{"formula": "ScHfIr2", "case": "(100) film, about 9 Å thick ({110} on the underlying cubic axes)", "xc": "PBEsol", "work function Φ [eV]": 4.27}
{"formula": "Cd4ZnS4Se (11-20) surface", "sg": "R3m", "case": "slab thickness = 8.2 Å", "xc": "sX-LDA", "E_vac − E_CBM [eV]": 4.31}
{"formula": "Ru2Ni2Cu3", "sg": "R3m", "xc": "PET-OMat-S (machine-learned potential)", "ΔH_f [eV atom⁻¹]": 0.15}
{"formula": "Na2Li2PtO4", "sg": "Cm", "xc": "r2SCAN", "mean nearest-neighbour (NN) distance of lithium for a coordination number of 4 [Å]": 2.103, "mean nearest-neighbour (NN) distance of sodium for a coordination number of 4 [Å]": 2.256}
{"formula": "PdNi7", "sg": "P4/mmm", "case": "Pt_Ni defect (site 3 of 4), with 14.3% platinum", "xc": "PBEsol+DMFT", "largest long-lived d-shell local moment in the paramagnetic state [μ_B]": 0.441, "max. instantaneous d moment [μ_B]": 1.056}
{"formula": "delafossite LaCuO2", "xc": "MACE-MPA-0 (machine-learned potential)", "mean atomic volume [Å³/atom]": 18.4, "measured": "volume 18.10 Å³/atom (diffraction)"}
{"formula": "KLiPdCl6 (11-20) surface", "sg": "P312", "case": "slab thickness = 6.3 Å", "xc": "HISS", "calculated bandgap energy [eV]": 3.63}
{"formula": "Hf4Zr2C3O2", "sg": "C2", "xc": "HSE06", "ΔH_f [eV atom⁻¹]": -1.61}
{"formula": "LiN3", "sg": "R-3m", "case": "O substituting for N (1-fold site), 1 in 24", "xc": "LDA", "net magnetic moment of the simulation cell (spin only) [μ_B]": 1}
{"formula": "Ba6Ni5O15", "sg": "R32", "case": "Al substituting for Ni (site 3 of 3), 1 in 5", "xc": "HLE17", "net magnetic moment of the simulation cell (spin only) [μ_B]": 3, "largest atomic spin magnetic moment [μ_B]": 1.626}
{"formula": "Cu2AlTeSe2", "sg": "Cmc21", "case": "(100) surface, 17.7 Å film", "xc": "r2SCAN+D3(BJ)", "electronic DOS in a window of about ±0.2 eV centered on the Fermi energy [states/eV per atom]": 0.592}
{"formula": "W3Mo4", "sg": "C2/m", "xc": "r2SCAN", "calculated bandgap energy [eV]": 0.00}
{"formula": "Rb2AcLaSe4", "sg": "P2/m", "case": "Y_La defect, 1 out of 4", "xc": "HSE06", "remark": "doubtful: it includes the strain energy of another functional's geometry", "substitution energy [eV]": 0.37}
{"formula": "FrNa2SbS4 (100) surface", "sg": "I-42m", "case": "slab thickness = 11.0 Å", "xc": "HSE06", "E_vac − E_VBM [eV]": 6.45}
{"formula": "NbPt3Al2 (101) surface", "sg": "P4/mmm", "case": "slab thickness = 5.5 Å", "xc": "SevenNet-l3i5 (machine-learned potential)", "surface energy σ [J/m^2]": 1.39}
{"formula": "ZnIn2", "sg": "Fm-3m", "case": "Tl_In defect, 1 out of 16", "xc": "r2SCAN", "remark": "doubtful", "electronic DOS in a window of about ±0.4 eV centered on the Fermi energy [states/eV per atom]": 0.300}
{"formula": "TbOCl", "sg": "P4/nmm", "xc": "PBEsol", "magnetic moment [μ_B/atom]": 2.00}
{"formula": "PdAg3", "sg": "Pmmn", "case": "Pd_Ag⁰ defect (site 2 of 2), supercell of 32 atoms, under palladium-rich conditions", "xc": "PBEsol", "formation energy [eV]": -0.04}
{"formula": "Hf2TiSe6", "sg": "P-31m", "case": "isolated sheet, 4 layers thick", "xc": "r2SCAN+rVV10", "E_vac − E_CBM [eV]": 5.35}
{"formula": "BaCu2HfSe4 (100) surface", "sg": "I222", "case": "slab thickness = 12.6 Å", "xc": "r2SCAN", "calculated bandgap energy [eV]": 1.59}
{"formula": "LaBr3", "case": "(0001) film, about 11 Å thick", "xc": "HSE06", "E_vac − E_VBM [eV]": 7.16}
{"formula": "Pd2B", "sg": "Pnnm", "xc": "r2SCAN", "lattice parameter along the a axis [Å]": 4.705, "b-axis lattice constant [Å]": 5.142, "cell length c [Å]": 3.145, "measured": "a = 4.692, b = 5.127, c = 3.11 Å (diffraction, on the paper's own axes)"}
{"formula": "BaGa2B2O7", "sg": "R32", "xc": "HSE06", "calculated bandgap energy [eV]": 5.70}
{"formula": "Cu2CdSiSe3Te", "sg": "Cm", "xc": "SOGGA", "mean atomic volume [Å³/atom]": 23.0}
{"formula": "Hf4CoBi2", "sg": "C2/c", "case": "Ru substituting for Co, 1 in 4", "xc": "r2SCAN", "substitution energy [eV]": -0.53}
{"formula": "Cd4AsSe2I", "sg": "I-42m", "case": "(100) surface, 15.6 Å film", "xc": "HISS", "E_vac − E_VBM [eV]": 5.60}
{"formula": "BaAg4Sb2", "sg": "P42/mnm", "case": "(001) surface, 11.2 Å film", "xc": "vdW-DF2", "electronic DOS in a window of about ±0.2 eV centered on the Fermi energy [states/eV per atom]": 0.243}
{"formula": "Pd2Ni", "case": "(001)-oriented film, around 12 Å thick, {110} surface in the parent cubic setting, substitutional Pt on the outermost Pd sites", "xc": "HSE06", "work function Φ [eV]": 4.88}
{"formula": "HfZrNiGeSi", "sg": "Cm", "xc": "PBEsol", "mean atomic volume [Å³/atom]": 15.8}
{"formula": "Hf3Ge2", "sg": "P4/mbm", "xc": "optB88-vdW", "calculated bandgap energy [eV]": 0.00, "measured": "band gap 0 eV (metallic, no gap)"}
{"formula": "BaB6", "sg": "Pm-3m", "xc": "PBEsol", "lattice parameter along the a axis [Å]": 4.241, "mass density [g/cc]": 4.402, "mean nearest-neighbor separation [Å]": 1.933, "minimum distance between any two atoms [Å]": 1.735, "measured": "a = 4.28 Å (CaB6 type, X-ray diffraction), density 4.36 g/cm³ (cubic, 289 K)"}
{"formula": "Co2MgSi", "sg": "Immm", "xc": "MS0", "electronic DOS in a window of about ±0.4 eV centered on the Fermi energy [states/eV per atom]": 0.473}